Simulation summary

TaVO5 (P21/m)
functional: DFT-r2SCAN
volume: 13 Å³/atom
observed: TaVO5 (Pnma): volume 16.19 Å³/atom (diffraction)